Relaxed structures from a DFT study of interstitial Pd in InN (P63mc)

They can include metastable forms and reference structures, such as a clean host or a free molecule. Learned potentials proposed many of the starting structures, and made any amorphous part.

A periodic cell (In36N36Pd, charge +2), relaxed in r2SCAN with forces of up to 0.21 eV/Å left:
73
Lattice="10.6423 0 0 5.3212 9.2165 0 0 0 11.4437" pbc="T T T"
In 3.525 1.97 0.04
In 7.138 1.972 0.032
Pd 0.025 0.042 0.94
N 6.98 8.29 2.087
N 14.37 8.305 2.072
N 3.559 2.07 2.187
N 7.107 2.071 2.181
N 10.649 2.284 2.212
N 5.34 5.095 2.155
N 8.857 5.223 2.159
N 12.469 5.229 2.157
N 10.665 8.261 2.162
In 8.861 7.261 2.833
In 12.467 7.267 2.826
In 5.333 1.091 2.905
In 1.776 1.162 2.926
In 8.887 1.167 2.928
In 3.553 4.114 2.863
In 7.125 4.114 2.861
In 10.662 4.29 2.929
In 5.344 7.077 2.945
N 3.555 4.087 5.021
N 7.127 4.088 5.019
N 8.858 7.229 4.987
N 12.467 7.234 4.98
N 1.765 1.059 5.065
N 5.335 1.079 5.065
N 8.907 1.062 5.067
N 10.664 4.175 5.08
N 5.34 7.152 5.088
In 5.341 5.071 5.71
In 8.854 5.173 5.694
In 12.472 5.178 5.692
In 7.098 8.234 5.743
In 10.662 8.231 5.665
In 14.226 8.237 5.745
In 3.544 2.06 5.774
In 7.126 2.062 5.772
In 10.66 2.115 5.76
N 10.653 8.194 7.826
N 10.65 2.066 7.94
N 5.331 5.002 7.861
N 8.848 5.119 7.851
N 12.456 5.119 7.85
N 7.092 8.175 7.92
N 14.216 8.175 7.923
N 3.51 1.989 7.956
N 7.139 1.994 7.951
In 10.652 4.151 8.486
In 5.334 7.052 8.472
In 8.906 7.157 8.497
In 12.399 7.157 8.5
In 1.726 0.987 8.644
In 5.326 1.004 8.577
In 8.923 0.994 8.635
In 3.539 4.054 8.585
In 7.122 4.056 8.587
N 10.659 4.284 10.647
N 5.348 6.932 10.623
N 5.329 1.016 10.749
N 8.977 7.127 10.667
N 12.352 7.132 10.671
N 3.514 4.003 10.757
N 7.16 4.008 10.758
N 1.631 0.931 10.926
N 9.019 0.941 10.897
In 7.17 7.925 11.245
In 14.164 7.938 11.223
In 10.642 2.395 11.428
In 5.336 4.952 11.434
In 8.863 5.13 11.44
In 12.457 5.131 11.439
In 10.663 8.206 11.441

A periodic cell (In36N36Pd, charge +2, atomic moments summing to 1.8 μB), relaxed in r2SCAN with forces of up to 0.14 eV/Å left:
73
Lattice="10.6423 0 0 5.3212 9.2165 0 0 0 11.4437" pbc="T T T"
In 3.587 2.075 0.002
In 7.108 2.07 0.004
In 5.344 5.133 0.005
Pd 5.322 9.201 1.106
N 10.661 2.011 2.139
N 7.086 8.219 2.147
N 14.205 8.2 2.144
N 3.582 2.067 2.163
N 7.092 2.067 2.164
N 5.337 5.106 2.164
N 8.879 5.119 2.16
N 12.432 5.113 2.157
N 10.65 8.205 2.153
In 5.336 1.04 2.865
In 3.571 4.099 2.87
In 7.101 4.099 2.874
In 10.652 4.108 2.859
In 8.896 7.159 2.86
In 12.395 7.152 2.866
In 1.873 1.079 2.953
In 8.794 1.072 2.951
In 5.329 7.077 2.954
N 5.341 1.047 5.023
N 3.579 4.106 5.029
N 7.102 4.103 5.034
N 10.66 4.091 5.011
N 8.875 7.184 5.011
N 12.438 7.182 5.015
N 1.799 1.04 5.086
N 8.88 1.034 5.082
N 5.336 7.175 5.083
In 3.585 2.071 5.747
In 10.659 2.06 5.749
In 8.879 5.125 5.685
In 12.443 5.12 5.685
In 7.116 8.202 5.747
In 10.656 8.22 5.685
In 7.098 2.068 5.752
In 5.341 5.12 5.761
In 14.201 8.199 5.752
N 8.869 5.116 7.844
N 12.439 5.112 7.843
N 10.65 8.215 7.843
N 3.569 2.06 7.91
N 7.108 2.056 7.916
N 10.655 2.056 7.921
N 5.334 5.136 7.927
N 7.112 8.197 7.92
N 14.195 8.193 7.926
In 10.652 4.134 8.506
In 8.909 7.154 8.501
In 12.392 7.152 8.494
In 1.798 1.036 8.56
In 5.336 1.026 8.58
In 8.877 1.031 8.575
In 3.557 4.108 8.581
In 7.111 4.106 8.581
In 5.335 7.181 8.586
N 5.346 1.034 10.75
N 3.571 4.117 10.75
N 10.658 4.207 10.675
N 8.98 7.117 10.67
N 12.33 7.114 10.663
N 1.802 1.037 10.763
N 8.901 1.023 10.788
N 7.111 4.111 10.75
N 5.339 7.219 10.807
In 10.677 2.234 11.282
In 7.295 8.132 11.289
In 14.02 8.107 11.285
In 8.875 5.119 11.438
In 12.445 5.117 11.435
In 10.658 8.217 11.431

A periodic cell (In36N36Pd, charge +4), relaxed in r2SCAN with forces of up to 0.12 eV/Å left:
73
Lattice="10.6423 0 0 5.3212 9.2165 0 0 0 11.4437" pbc="T T T"
In 3.571 2.049 0.011
In 7.101 2.044 0.015
In 5.333 5.093 0.012
Pd 10.64 0.011 0.88
N 10.656 1.915 2.05
N 6.956 8.281 2.045
N 14.326 8.27 2.034
N 8.86 5.123 2.139
N 12.436 5.108 2.136
N 10.642 8.214 2.135
N 3.569 2.057 2.157
N 7.09 2.056 2.16
N 5.327 5.103 2.159
In 10.64 4.123 2.834
In 8.88 7.165 2.824
In 12.394 7.158 2.825
In 1.865 1.079 2.946
In 5.329 1.053 2.877
In 8.793 1.074 2.949
In 3.576 4.082 2.875
In 7.083 4.085 2.873
In 5.321 7.073 2.948
N 5.329 1.055 5.031
N 3.575 4.083 5.029
N 7.085 4.084 5.027
N 10.649 4.069 4.97
N 8.844 7.189 4.962
N 12.446 7.186 4.961
N 1.783 1.029 5.069
N 8.876 1.025 5.072
N 5.323 7.164 5.074
In 8.858 5.117 5.639
In 12.444 5.116 5.638
In 10.646 8.218 5.636
In 10.651 2.045 5.749
In 7.094 8.2 5.746
In 3.561 2.054 5.762
In 7.098 2.054 5.76
In 5.333 5.107 5.752
In 14.198 8.197 5.755
N 8.847 5.101 7.797
N 12.431 5.099 7.792
N 10.636 8.201 7.793
N 3.534 2.028 7.941
N 7.113 2.024 7.942
N 10.645 2.048 7.93
N 5.317 5.116 7.932
N 7.097 8.179 7.926
N 14.179 8.177 7.94
In 10.638 4.141 8.449
In 8.908 7.132 8.453
In 12.361 7.13 8.453
In 1.761 1.005 8.577
In 5.323 1 8.562
In 8.888 1.008 8.582
In 3.534 4.09 8.564
In 7.102 4.085 8.564
In 5.322 7.161 8.56
N 10.648 4.27 10.618
N 9.009 7.084 10.623
N 12.28 7.086 10.622
N 5.335 1.02 10.734
N 3.553 4.088 10.735
N 7.103 4.081 10.737
N 5.324 7.242 10.83
N 1.692 0.967 10.86
N 8.982 0.959 10.869
In 7.333 8.04 11.246
In 13.964 8.031 11.232
In 10.66 2.345 11.253
In 8.851 5.108 11.419
In 12.446 5.111 11.417
In 10.646 8.213 11.415

A periodic cell (In36N36Pd, charge +1, atomic moments summing to 0.9 μB), relaxed in r2SCAN with forces of up to 0.12 eV/Å left:
73
Lattice="10.6423 0 0 5.3212 9.2165 0 0 0 11.4437" pbc="T T T"
Pd 10.644 0.033 1.508
N 3.572 2.056 2.142
N 7.06 2.063 2.135
N 5.322 5.072 2.134
N 8.866 5.115 2.141
N 12.427 5.12 2.145
N 10.651 8.194 2.146
N 10.631 2.136 2.154
N 7.15 8.129 2.156
N 14.17 8.162 2.167
In 5.318 1.02 2.845
In 3.547 4.088 2.845
In 7.101 4.096 2.84
In 10.639 4.151 2.859
In 8.91 7.133 2.857
In 12.385 7.143 2.858
In 1.886 1.077 2.958
In 8.736 1.091 2.962
In 5.327 7.017 2.954
N 5.33 1.028 5.007
N 3.559 4.094 5.007
N 7.107 4.099 5.003
N 10.656 4.111 5.016
N 8.89 7.169 5.014
N 12.428 7.171 5.009
N 1.793 1.03 5.077
N 8.864 1.038 5.078
N 5.336 7.153 5.074
In 3.579 2.062 5.737
In 7.077 2.07 5.734
In 10.653 2.071 5.715
In 5.333 5.091 5.732
In 8.873 5.122 5.705
In 12.437 5.123 5.706
In 7.121 8.184 5.717
In 10.658 8.203 5.706
In 14.195 8.19 5.715
N 3.553 2.046 7.889
N 7.078 2.052 7.883
N 10.642 2.053 7.876
N 5.32 5.097 7.882
N 8.861 5.115 7.862
N 12.427 5.116 7.864
N 7.101 8.184 7.877
N 10.647 8.197 7.864
N 14.186 8.187 7.873
In 1.774 1.02 8.541
In 8.858 1.026 8.527
In 10.643 4.111 8.53
In 5.321 7.152 8.527
In 8.883 7.159 8.536
In 12.408 7.16 8.541
In 5.318 1.018 8.578
In 3.544 4.091 8.577
In 7.098 4.095 8.575
N 1.785 1.03 10.714
N 5.321 1.024 10.743
N 8.85 1.04 10.691
N 3.548 4.093 10.742
N 7.103 4.098 10.739
N 10.649 4.155 10.695
N 5.328 7.138 10.69
N 8.915 7.151 10.701
N 12.395 7.155 10.709
In 10.635 2.133 11.304
In 7.152 8.148 11.319
In 14.155 8.167 11.314
In 3.548 2.047 11.416
In 7.095 2.051 11.41
In 5.326 5.114 11.41
In 8.87 5.124 11.418
In 12.429 5.124 11.419
In 10.651 8.199 11.418

A periodic cell (In36N36Pd, charge +3, atomic moments summing to 0.9 μB), relaxed in r2SCAN with forces of up to 0.14 eV/Å left:
73
Lattice="10.6423 0 0 5.3212 9.2165 0 0 0 11.4437" pbc="T T T"
In 3.549 2.011 0.038
In 7.122 2.013 0.035
In 5.336 5.018 0.005
Pd 10.658 0.061 0.935
N 10.662 2.113 2.144
N 6.976 8.294 2.079
N 14.352 8.298 2.064
N 3.576 2.069 2.184
N 7.102 2.072 2.182
N 5.338 5.105 2.163
N 8.863 5.18 2.157
N 12.458 5.173 2.155
N 10.66 8.244 2.158
In 8.877 7.223 2.841
In 12.434 7.219 2.838
In 5.339 1.075 2.906
In 3.571 4.104 2.879
In 7.108 4.107 2.877
In 10.655 4.209 2.882
In 1.838 1.125 2.954
In 8.838 1.128 2.954
In 5.338 7.082 2.953
N 3.572 4.086 5.034
N 7.113 4.088 5.032
N 10.661 4.122 5.024
N 8.857 7.215 4.987
N 12.463 7.214 4.981
N 1.779 1.047 5.081
N 8.9 1.047 5.082
N 5.339 1.069 5.061
N 5.339 7.162 5.089
In 5.343 5.092 5.738
In 8.863 5.149 5.671
In 12.463 5.149 5.668
In 10.661 8.226 5.662
In 3.559 2.059 5.779
In 7.119 2.061 5.778
In 10.662 2.085 5.769
In 7.103 8.22 5.759
In 14.218 8.22 5.76
N 8.854 5.117 7.829
N 12.451 5.114 7.825
N 10.652 8.201 7.821
N 5.33 5.061 7.902
N 7.099 8.181 7.937
N 14.205 8.183 7.939
N 3.527 2.01 7.96
N 7.132 2.013 7.957
N 10.654 2.065 7.95
In 10.652 4.158 8.473
In 5.332 7.106 8.521
In 12.39 7.148 8.484
In 8.914 7.15 8.485
In 1.749 1 8.624
In 5.331 1.006 8.58
In 8.912 1.006 8.619
In 3.542 4.074 8.58
In 7.12 4.076 8.582
N 10.657 4.297 10.638
N 5.34 7.069 10.72
N 8.994 7.117 10.656
N 12.326 7.12 10.655
N 5.334 1.025 10.753
N 3.535 4.043 10.753
N 7.138 4.047 10.755
N 1.655 0.955 10.913
N 9.008 0.96 10.898
In 14.078 7.991 11.24
In 10.653 2.388 11.333
In 7.244 7.984 11.256
In 8.858 5.13 11.438
In 12.46 5.131 11.435
In 10.66 8.215 11.437

A periodic cell (In36N36Pd, charge +2, atomic moments summing to 1.7 μB), relaxed in r2SCAN with forces of up to 0.19 eV/Å left:
73
Lattice="10.6423 0 0 5.3212 9.2165 0 0 0 11.4437" pbc="T T T"
In 8.851 5.104 0.017
In 12.409 5.105 0.016
In 10.63 8.185 0.02
N 3.604 2.067 2.125
N 7.028 2.058 2.136
N 5.311 5.025 2.135
N 10.628 2.039 2.176
N 8.851 5.1 2.182
N 12.403 5.097 2.182
N 7.079 8.17 2.184
N 10.624 8.172 2.184
N 14.163 8.162 2.168
In 8.763 1.05 2.724
In 1.867 1.072 2.702
In 5.295 7.028 2.716
In 5.311 0.991 2.858
In 3.523 4.082 2.86
In 7.093 4.076 2.862
In 10.626 4.088 2.861
In 8.858 7.143 2.862
In 12.39 7.142 2.86
Pd 5.346 9.193 4.237
N 1.771 1.017 5.027
N 5.316 0.998 5.027
N 8.867 0.993 5.029
N 3.532 4.085 5.03
N 7.089 4.08 5.031
N 10.629 4.113 5.026
N 8.882 7.133 5.027
N 12.376 7.136 5.025
N 5.298 7.162 5.045
In 7.059 2.049 5.74
In 3.578 2.053 5.743
In 5.315 5.069 5.736
In 8.859 5.105 5.741
In 12.4 5.109 5.737
In 10.63 8.168 5.736
In 10.632 2.175 5.855
In 7.211 8.102 5.87
In 14.055 8.11 5.857
N 3.527 2.03 7.891
N 7.083 2.029 7.888
N 5.304 5.111 7.886
N 8.853 5.106 7.9
N 12.391 5.107 7.895
N 10.621 8.167 7.895
N 10.624 2.043 7.969
N 7.088 8.173 7.979
N 14.16 8.171 7.974
In 1.765 1.017 8.628
In 5.305 0.994 8.575
In 8.84 1.014 8.625
In 3.52 4.089 8.574
In 7.083 4.083 8.578
In 10.622 4.109 8.632
In 5.301 7.14 8.622
In 8.875 7.134 8.639
In 12.37 7.138 8.632
N 5.315 0.999 10.732
N 3.529 4.092 10.732
N 7.091 4.085 10.736
N 1.772 1.018 10.792
N 8.853 1.015 10.786
N 10.63 4.095 10.785
N 5.309 7.147 10.786
N 8.862 7.152 10.792
N 12.394 7.15 10.785
In 7.063 2.046 11.411
In 10.63 2.047 11.431
In 3.567 2.052 11.398
In 5.311 5.08 11.408
In 7.086 8.177 11.43
In 14.169 8.175 11.426

A periodic cell (In36N36Pd, charge +2, atomic moments summing to 1.7 μB), relaxed in r2SCAN with forces of up to 0.18 eV/Å left:
73
Lattice="10.6423 0 0 5.3212 9.2165 0 0 0 11.4437" pbc="T T T"
In 8.87 5.089 0.007
In 12.434 5.09 0.007
In 10.652 8.169 0.007
N 3.596 2.039 2.129
N 7.059 2.035 2.132
N 10.644 2.031 2.14
N 5.327 5.038 2.134
N 14.181 8.148 2.144
N 7.108 8.153 2.149
N 8.868 5.084 2.172
N 12.423 5.083 2.172
N 10.645 8.157 2.17
In 1.84 1.032 2.703
In 8.815 1.021 2.713
In 5.321 7.064 2.716
In 5.326 0.98 2.837
In 3.546 4.065 2.841
In 7.104 4.062 2.844
In 10.644 4.069 2.833
In 8.875 7.131 2.835
In 12.414 7.131 2.835
Pd 5.346 9.187 4.445
N 1.807 1.012 5.001
N 5.334 0.982 5.01
N 8.862 0.993 5.001
N 3.55 4.068 5.014
N 7.109 4.064 5.015
N 10.65 4.107 5.004
N 5.325 7.118 5.01
N 8.914 7.113 5.004
N 12.387 7.114 5.005
In 3.605 2.04 5.729
In 7.068 2.038 5.728
In 5.333 5.039 5.728
In 8.876 5.088 5.722
In 12.424 5.09 5.721
In 10.652 8.158 5.721
In 10.656 2.202 5.872
In 7.262 8.062 5.873
In 14.042 8.067 5.868
N 3.549 2.014 7.875
N 7.097 2.014 7.875
N 5.324 5.093 7.876
N 8.873 5.09 7.881
N 12.415 5.089 7.879
N 10.643 8.153 7.88
N 10.644 2.033 7.969
N 7.111 8.153 7.969
N 14.179 8.152 7.968
In 1.791 1.001 8.61
In 5.323 0.981 8.572
In 8.853 0.999 8.609
In 3.542 4.067 8.57
In 7.103 4.066 8.571
In 10.643 4.104 8.627
In 5.322 7.119 8.616
In 8.902 7.116 8.628
In 12.386 7.117 8.625
N 5.332 0.987 10.728
N 3.553 4.073 10.726
N 7.11 4.071 10.728
N 1.791 1.002 10.765
N 8.871 1.001 10.764
N 10.652 4.085 10.773
N 5.332 7.133 10.771
N 8.888 7.134 10.774
N 12.415 7.134 10.771
In 3.578 2.032 11.404
In 7.086 2.03 11.407
In 10.652 2.032 11.409
In 5.332 5.07 11.409
In 7.113 8.163 11.414
In 14.191 8.162 11.413

A periodic cell (In36N36Pd, charge +1, atomic moments summing to 0.9 μB), relaxed in r2SCAN with forces of up to 0.14 eV/Å left:
73
Lattice="10.6423 0 0 5.3212 9.2165 0 0 0 11.4437" pbc="T T T"
Pd 8.891 3.083 1.383
N 3.587 2.058 2.144
N 5.315 5.136 2.141
N 12.453 5.129 2.144
N 7.119 8.198 2.144
N 10.681 8.206 2.144
N 14.214 8.152 2.136
N 7.122 2.041 2.169
N 10.717 1.997 2.163
N 8.877 5.214 2.164
In 3.564 4.102 2.846
In 5.353 7.172 2.839
In 12.439 7.163 2.844
In 8.911 0.893 2.947
In 1.842 1.003 2.858
In 5.329 1.016 2.854
In 10.743 4.149 2.934
In 7.022 4.176 2.947
In 8.895 7.231 2.863
N 1.818 1.032 5.016
N 5.36 1.035 5.006
N 3.575 4.108 5.008
N 5.355 7.175 5.001
N 8.905 7.189 5.021
N 12.449 7.168 5.006
N 8.906 1.013 5.074
N 7.116 4.116 5.073
N 10.676 4.106 5.061
In 3.588 2.066 5.698
In 7.125 2.054 5.716
In 10.69 2.05 5.717
In 5.327 5.144 5.728
In 8.903 5.147 5.718
In 12.459 5.133 5.73
In 7.12 8.199 5.698
In 10.689 8.202 5.699
In 14.222 8.165 5.725
N 7.114 2.047 7.877
N 10.67 2.045 7.88
N 3.574 2.059 7.856
N 5.326 5.13 7.881
N 8.889 5.13 7.882
N 12.433 5.117 7.888
N 7.107 8.191 7.856
N 10.677 8.193 7.857
N 14.21 8.166 7.877
In 1.814 1.019 8.522
In 5.331 1.019 8.529
In 8.891 1.003 8.517
In 7.104 4.104 8.529
In 8.892 7.193 8.519
In 3.564 4.096 8.571
In 10.657 4.094 8.555
In 5.347 7.171 8.575
In 12.433 7.163 8.572
N 1.857 1.002 10.688
N 5.314 1.008 10.699
N 8.896 0.982 10.68
N 3.562 4.099 10.736
N 7.094 4.118 10.697
N 10.655 4.093 10.742
N 5.353 7.17 10.74
N 8.897 7.244 10.685
N 12.435 7.161 10.738
In 7.068 2.011 11.289
In 10.74 1.974 11.308
In 8.869 5.24 11.314
In 3.58 2.06 11.419
In 5.334 5.124 11.416
In 12.432 5.117 11.424
In 7.118 8.2 11.422
In 10.679 8.199 11.42
In 14.213 8.179 11.412

A periodic cell (In36N36Pd, charge +1, atomic moments summing to 0.8 μB), relaxed in r2SCAN with forces of up to 0.31 eV/Å left:
73
Lattice="10.6423 0 0 5.3212 9.2165 0 0 0 11.4437" pbc="T T T"
In 3.505 2.05 0.005
In 12.445 5.028 0.01
In 8.856 5.094 0.001
In 7.101 2.15 0.087
In 14.414 8.196 0.142
In 10.239 8.221 0.242
N 3.525 2.022 2.16
N 7.075 2.042 2.216
N 10.631 2.032 2.15
N 5.304 5.096 2.155
N 8.845 5.097 2.164
N 12.398 5.1 2.163
N 7.066 8.168 2.16
N 14.195 8.175 2.25
N 10.565 8.169 2.314
In 1.75 0.997 2.86
In 5.295 1.041 2.904
In 8.862 1.032 2.878
In 3.537 4.072 2.852
In 7.071 4.093 2.892
In 10.616 4.076 2.855
In 5.326 7.119 2.903
In 8.779 7.107 2.941
In 12.397 7.143 2.853
N 1.755 0.999 5.02
N 8.86 1.024 5.027
N 3.545 4.069 5.006
N 7.079 4.085 5.045
N 10.615 4.073 5.011
N 5.322 7.136 5.045
N 12.405 7.144 5.016
N 5.306 1.02 5.05
N 8.827 7.134 5.073
In 3.519 2.032 5.712
In 7.087 2.037 5.717
In 10.636 2.034 5.718
In 5.303 5.094 5.733
In 8.854 5.087 5.744
In 12.403 5.08 5.658
In 7.07 8.182 5.748
In 10.618 8.172 5.665
In 14.189 8.184 5.663
N 12.401 5.027 7.816
N 10.608 8.149 7.821
N 14.196 8.174 7.818
N 3.513 2.017 7.874
N 7.078 2.029 7.881
N 10.63 2.023 7.883
N 5.3 5.089 7.896
N 8.851 5.088 7.906
N 7.074 8.166 7.908
In 12.417 7.08 8.37
In 5.285 0.996 8.502
In 8.861 0.998 8.537
In 1.751 0.995 8.572
In 3.531 4.059 8.564
In 7.073 4.068 8.573
In 10.626 4.067 8.563
In 5.29 7.142 8.553
In 8.857 7.142 8.551
Pd 12.247 8.873 10.409
N 12.724 6.94 10.572
N 1.761 1.002 10.744
N 5.302 1.087 10.732
N 8.887 1.064 10.749
N 3.565 4.048 10.73
N 7.091 4.111 10.737
N 10.642 4.114 10.736
N 5.351 7.12 10.722
N 8.77 7.116 10.724
In 10.667 2.079 11.436
In 5.311 5.091 11.434
In 7.048 8.181 11.44

A periodic cell (In36N36Pd), relaxed in r2SCAN with forces of up to 0.26 eV/Å left:
73
Lattice="10.6423 0 0 5.3212 9.2165 0 0 0 11.4437" pbc="T T T"
Pd 2.186 3.196 1.74
N 3.541 1.632 1.986
N 7.077 2.062 2.142
N 8.877 5.13 2.139
N 5.441 5.182 2.133
N 12.325 5.241 2.131
N 7.094 8.125 2.133
N 10.656 8.191 2.144
N 14.19 8.176 2.145
N 10.559 1.985 2.171
In 5.337 1.011 2.841
In 8.808 0.993 2.845
In 7.149 4.095 2.842
In 5.332 7.203 2.843
In 8.889 7.173 2.823
In 1.71 0.882 2.916
In 10.577 4.094 2.894
In 12.408 7.219 2.857
In 3.781 4.38 3.091
N 5.339 1.039 5.01
N 8.868 1.018 5.01
N 7.127 4.106 5.009
N 10.653 4.1 5.043
N 5.34 7.183 5.012
N 8.89 7.172 4.995
N 12.437 7.182 5.02
N 1.78 1.016 5.059
N 3.616 4.15 5.172
In 3.563 2.047 5.696
In 10.636 2.047 5.7
In 7.114 2.063 5.705
In 8.89 5.139 5.721
In 12.411 5.146 5.719
In 7.126 8.178 5.721
In 10.654 8.203 5.689
In 14.213 8.198 5.718
In 5.423 5.173 5.785
N 10.655 8.189 7.847
N 3.563 2.042 7.857
N 7.121 2.063 7.863
N 10.64 2.052 7.855
N 5.373 5.142 7.916
N 8.885 5.131 7.879
N 12.421 5.131 7.873
N 7.115 8.177 7.871
N 14.214 8.197 7.878
In 1.77 1.02 8.511
In 5.351 1.02 8.513
In 3.573 4.107 8.497
In 12.429 7.183 8.548
In 8.881 1.028 8.57
In 7.13 4.096 8.59
In 10.654 4.091 8.554
In 5.341 7.185 8.596
In 8.892 7.175 8.575
N 3.601 4.111 10.643
N 1.772 1.006 10.658
N 5.399 1.006 10.665
N 8.897 1.033 10.732
N 7.127 4.104 10.749
N 10.658 4.103 10.712
N 8.896 7.18 10.738
N 12.442 7.203 10.706
N 5.344 7.175 10.754
In 3.606 2.001 11.264
In 12.451 5.159 11.343
In 7.126 2.055 11.417
In 10.675 2.052 11.423
In 5.337 5.117 11.407
In 8.903 5.131 11.421
In 7.122 8.211 11.419
In 10.67 8.206 11.426
In 14.214 8.205 11.42

A periodic cell (In36N36Pd), relaxed in r2SCAN with forces of up to 0.11 eV/Å left:
73
Lattice="10.6423 0 0 5.3212 9.2165 0 0 0 11.4437" pbc="T T T"
In 7.076 8.174 0.007
In 3.457 2.074 0.052
In 10.628 8.095 0.061
N 10.749 2.087 2.102
N 5.257 5.154 2.111
N 8.963 5.179 2.109
N 14.2 8.097 2.108
N 3.525 2.072 2.197
N 7.164 2.074 2.248
N 12.429 5.12 2.166
N 7.099 8.183 2.186
N 10.661 8.153 2.206
In 9.03 0.936 2.572
In 7.11 4.256 2.583
In 5.302 1.01 2.691
In 1.797 1.015 2.904
In 3.546 4.103 2.887
In 10.663 4.098 2.858
In 5.325 7.156 2.898
In 8.882 7.179 2.91
In 12.43 7.154 2.89
In 7.399 2.193 4.707
N 9.11 0.947 4.76
N 7.17 4.309 4.767
N 5.384 1.054 4.888
N 3.574 4.095 5.048
N 10.669 4.1 5.03
N 1.849 1.028 5.063
N 5.333 7.152 5.056
N 8.923 7.216 5.067
N 12.436 7.184 5.05
In 10.697 2.043 5.698
In 5.384 5.072 5.707
In 12.449 5.134 5.717
In 8.904 5.155 5.701
In 7.111 8.189 5.718
In 14.202 8.238 5.702
In 3.626 2.051 5.753
In 10.695 8.262 5.755
Pd 6.262 1.652 6.797
N 3.455 1.993 7.949
N 10.56 2.013 7.864
N 5.296 5.089 7.881
N 8.808 5.058 7.867
N 12.395 5.098 7.875
N 10.562 8.127 7.943
N 7.051 8.158 7.877
N 14.152 8.182 7.877
In 10.616 4.072 8.53
In 5.279 7.14 8.53
In 1.678 0.978 8.567
In 8.825 0.984 8.633
In 3.519 4.056 8.564
In 7.045 4.085 8.642
In 8.792 7.1 8.567
In 12.376 7.147 8.563
N 6.963 1.976 8.686
In 5.06 0.856 8.907
N 1.768 0.987 10.73
N 3.525 4.082 10.732
N 10.653 4.097 10.693
N 12.396 7.146 10.73
N 5.323 7.163 10.694
N 8.847 7.173 10.732
N 8.913 0.985 10.855
N 7.091 4.151 10.862
N 5.235 0.968 11.039
In 7.089 2.042 11.307
In 10.681 2.066 11.393
In 5.268 5.143 11.401
In 8.912 5.137 11.401
In 12.41 5.111 11.439
In 14.187 8.126 11.398

A periodic cell (In36N36Pd, charge +2, atomic moments summing to 1.7 μB), relaxed in r2SCAN with forces of up to 0.16 eV/Å left:
73
Lattice="10.6423 0 0 5.3212 9.2165 0 0 0 11.4437" pbc="T T T"
Pd 1.782 3.041 1.503
N 10.637 2.044 2.132
N 3.589 2.059 2.142
N 7.118 2.059 2.142
N 5.38 5.144 2.133
N 8.859 5.146 2.132
N 12.448 5.123 2.135
N 7.121 8.155 2.133
N 10.665 8.192 2.146
N 14.219 8.186 2.141
In 7.118 4.104 2.847
In 5.349 7.17 2.849
In 8.894 7.172 2.85
In 5.383 1.002 2.857
In 8.847 0.997 2.858
In 12.439 7.207 2.856
In 1.802 0.849 2.995
In 3.715 4.185 2.983
In 10.518 4.187 2.986
N 5.344 1.034 5.004
N 8.895 1.032 5.004
N 7.124 4.11 5.005
N 5.355 7.178 5.007
N 8.893 7.178 5.008
N 12.443 7.175 5.003
N 1.8 1.02 5.092
N 3.587 4.114 5.088
N 10.657 4.114 5.088
In 3.589 2.054 5.736
In 7.121 2.07 5.697
In 10.654 2.051 5.734
In 5.38 5.148 5.744
In 12.445 5.146 5.735
In 8.866 5.151 5.746
In 10.663 8.198 5.7
In 14.226 8.194 5.699
In 7.124 8.167 5.752
N 3.574 2.049 7.893
N 10.655 2.047 7.892
N 7.113 2.061 7.853
N 5.354 5.131 7.892
N 8.877 5.133 7.894
N 12.436 5.13 7.891
N 7.117 8.187 7.9
N 10.659 8.192 7.857
N 14.217 8.188 7.855
In 1.795 1.022 8.539
In 5.36 1.017 8.53
In 8.866 1.014 8.523
In 3.578 4.108 8.536
In 10.653 4.106 8.535
In 12.437 7.19 8.534
In 7.115 4.096 8.576
In 5.339 7.175 8.575
In 8.896 7.176 8.576
N 1.802 1.022 10.724
N 5.395 0.999 10.7
N 8.845 0.997 10.693
N 3.591 4.11 10.713
N 7.124 4.098 10.742
N 10.655 4.111 10.713
N 5.35 7.177 10.74
N 8.899 7.177 10.742
N 12.443 7.22 10.704
In 3.652 2.02 11.279
In 10.588 2.014 11.265
In 12.445 5.197 11.286
In 7.122 2.061 11.412
In 5.355 5.131 11.409
In 8.891 5.131 11.408
In 7.124 8.195 11.409
In 10.666 8.191 11.418
In 14.224 8.19 11.413

A periodic cell (In36N36Pd, charge +1, atomic moments summing to 0.8 μB), relaxed in r2SCAN with forces of up to 0.25 eV/Å left:
73
Lattice="10.6423 0 0 5.3212 9.2165 0 0 0 11.4437" pbc="T T T"
Pd 2.17 3.049 1.81
N 3.584 1.654 1.956
N 7.072 2.062 2.137
N 8.85 5.135 2.137
N 5.409 5.187 2.122
N 12.361 5.168 2.129
N 7.116 8.148 2.118
N 10.669 8.153 2.132
N 14.207 8.198 2.147
N 10.593 2.061 2.15
In 8.824 1.024 2.838
In 7.117 4.099 2.845
In 5.349 7.209 2.839
In 8.891 7.165 2.833
In 12.429 7.207 2.848
In 5.378 0.956 2.85
In 10.548 4.147 2.927
In 1.651 0.837 2.984
In 3.716 4.476 3.089
N 5.34 1.035 5.003
N 8.881 1.031 4.996
N 7.12 4.11 5.006
N 5.347 7.187 5.004
N 8.89 7.177 4.999
N 12.444 7.181 5.005
N 1.78 1.018 5.09
N 10.652 4.116 5.058
N 3.599 4.16 5.159
In 3.573 2.06 5.696
In 7.117 2.067 5.698
In 10.632 2.065 5.719
In 8.876 5.145 5.732
In 12.407 5.159 5.747
In 7.127 8.17 5.742
In 10.661 8.196 5.695
In 14.217 8.206 5.708
In 5.414 5.174 5.784
N 10.661 8.18 7.849
N 3.569 2.047 7.858
N 7.123 2.063 7.854
N 10.64 2.058 7.868
N 5.368 5.143 7.915
N 8.881 5.13 7.886
N 12.42 5.133 7.893
N 7.116 8.177 7.884
N 14.214 8.198 7.868
In 1.774 1.023 8.5
In 5.359 1.015 8.497
In 3.574 4.111 8.5
In 8.878 1.026 8.563
In 7.124 4.094 8.585
In 10.65 4.099 8.563
In 5.337 7.187 8.591
In 8.894 7.173 8.575
In 12.438 7.186 8.558
N 1.776 1.014 10.655
N 5.404 0.99 10.654
N 8.889 1.026 10.729
N 3.593 4.107 10.657
N 7.122 4.099 10.748
N 10.658 4.105 10.725
N 8.897 7.176 10.738
N 12.451 7.186 10.72
N 5.345 7.178 10.751
In 3.617 2.004 11.2
In 12.451 5.139 11.342
In 10.662 2.047 11.384
In 7.119 2.052 11.407
In 5.338 5.121 11.393
In 8.895 5.129 11.418
In 7.124 8.213 11.393
In 10.674 8.191 11.411
In 14.217 8.202 11.418
